Calculated properties

Compound  Space group  System  experiment  Method  Volume [Å³/atom]
orthorhombic osmium diboride  -  -1.2% (010) biaxial strain  unstrained OsB2 (Pmmn): volume = 9.18 Å³/atom (diffraction)  PBEsol  8.9
Ti (titanium)  No. 225  -  Ti (P63/mmc): volume = 17.64 Å³/atom (diffraction)  r2SCAN  17.3